{"formula": "CsGaS₂-mC16", "sg": "C2/c", "case": "(001) slab, 11.0-Å-thick slab", "xc": "PET-OMat-S+D3(BJ) (machine-learned potential)", "surface formation energy [J m⁻²]": 0.50}
{"formula": "BiSbSeTe2", "sg": "C2/m", "case": "sheet, 1 layer", "xc": "HSE06@PBE", "IP [eV]": 5.31}
{"formula": "ordered Mg₀.₇₅Zn₀.₂₅O", "sg": "Pm-3m", "xc": "RPBE", "volume [Å3/atom]": 10.2}
{"formula": "AuPdSn₂", "case": "(11-20) film, approximately 8 Å thick", "xc": "GGA-PBE", "average DOS within approximately ±0.2 eV of the Fermi level [states/eV per atom]": 0.642}
{"formula": "zinc-blende ZnS", "case": "(110) slab, 5.7-Å-thick slab", "xc": "HSE06@PBE", "CBM depth below vacuum [eV]": 3.37, "measured": "electron affinity 3.8 eV ((110) face, photoemission ionisation energy minus band gap)"}
{"formula": "A15 Nb3Pb", "sg": "Pm-3n", "case": "neutral Pb-on-Nb antisite, 32-atom cell", "xc": "GGA-PBE", "average outward displacement of the defect's nearest neighbors [Å]": 0.075, "max. displacement of host atoms [Å]": 0.134}
{"formula": "GeSb₂Te₄", "sg": "R3m", "case": "sheet, 1-layer slab", "xc": "r²SCAN+rVV10", "cleaving energy [J m⁻²]": 0.33}
{"formula": "zinc-blende CdS", "xc": "GGA-PBE", "calculated band gap [eV]": 1.00, "measured": "band gap 2.4 eV (sphalerite)"}